Compound	Symmetry	Case	Theory	Remark	Result	experimental value
Pd₂Pt₂Al₃Ge	P1	-	PW91	doubtful: it includes the strain energy of another functional's geometry	ΔE_f -0.80 eV/atom	-
TiCu(112̄0) slab	P6̄m2	8.1 Å film	BLYP	doubtful: it includes the strain energy of another functional's geometry	E_surf 1.27 J/m²	-
AuCu₂Sn	Cmcm	-	PET-OMAD-S (machine-learned potential)	without LO-TO splitting	highest-frequency Γ mode without LO–TO splitting 186 cm⁻¹	-
CoPd	R-3m	(11-20) surface, 6.7 Å film	LDA	doubtful: it includes the strain energy of another functional's geometry	E_surf 2.40 J/m²	-
W₃SeS₅	-	two-dimensional (2D) nanosheet	PBE	doubtful	ionisation energy 5.75 eV	-
PbSiGe2	Pmn21	-	PET-OMAD-S (machine-learned potential)	-	average volume per atom 25.8 Å3/atom	-
In₅AlP₆	P4̄m2	neutral In vacancy (VIn) (site 3 of 3), 24-atom cell	PBE	doubtful: the moment doesn't fit the electron count, so bands are partly filled on this k-mesh	calculated widest gap in the density of states around E_F 0.582 eV; calculated occupied-unoccupied gap 0.000 eV	-
Nb4AlC3	P63/mmc	Hf substituting for Nb (3-fold site), 12.5% Hf	LDA	-	mean density of states in a window of roughly ±0.4 eV centred on E_F 0.250 states/eV per atom	-
ZrTi2N2O	I4mm	(110) surface, 8.7 Å film	PBE	doubtful: it includes the strain energy of another functional's geometry	E_surf 0.98 J/m²	-
KYS₂	R3̄m	substitutional As on the S site (AsS), 25% As	PBE	-	calculated widest gap in the density of states around E_F 0.385 eV; calculated occupied-unoccupied gap 0.000 eV	KYS2 (R-3m): band gap 4.01 eV (doped, band edge in photoluminescence excitation)
SiO₂	-	(110)-oriented slab, about 12 Å thick	r2SCAN	-	ionisation energy 8.45 eV	-
InGaP₂(112̄0) slab	R3̄m	5.7 Å film	PBE	-	electron work function 4.72 eV	-
InGa₃Se₄	Cm	two-dimensional (2D) nanosheet, 2 layers	MS2	doubtful	ionisation energy 5.81 eV	-
Cu₂InAlO₄	C2/m	-	PBE	-	shortest interatomic distance 1.874 Å	-
CdTiO3	Imma	neutral Ti vacancy, 40-atom cell	PBEsol	doubtful: the moment doesn't fit the electron count, so bands are partly filled on this k-mesh	cell spin magnetic moment 3.837 μ_B; maximum site-projected spin moment 0.359 μ_B	-
SrCaTi₂O₆	I4̄2m	substitutional Na on the Sr site (NaSr), 1 in 4	PBE	-	energy of substitution 4.45 eV	-